DFT results

- GeSiC₂ [P3m1], at the lattice parameters of SnSiC₂: HSE06@PBE calculated band gap 2.50 eV
- Ag₂NiSn [Fm3̄m]: r2SCAN meta-GGA density of electronic states g(E) within roughly 0.2 eV on either side of the Fermi level 0.506 states/eV per atom, average Fermi velocity 6.503 10⁵ m/s
- 4H-zinc monosulfide, +0.8% biaxial strain parallel to (0001): HSE06@PBE calculated band gap 3.38 eV; vs experiment: unstrained ZnS (4H, P63mc): band gap 3.85 eV
- MgHgZnTe3 [P3m1], P3m1 order with 50% unlike pairs: SevenNet-0 (machine-learned potential) mean atomic volume 33.5 Å³/atom
- MoWN₂ [P6̄m2], +2% biaxial strain parallel to (0001): PET-OMat-S (machine-learned potential) mean atomic volume 10.5 Å³/atom
- delta-niobium(III) nitride: MACE-MPA-0 (machine-learned potential) Θ_D (elastic) 426.6 K; vs experiment: Debye temperature 363 K (calorimetric, heat capacity)
- yttrium monoantimonide [Fm3̄m], at the lattice parameters of YAs: PW91 calculated band gap 0.00 eV
- NaBi₂ [Fd3̄m]: DFT (PBEsol) heat of formation -0.14 eV per atom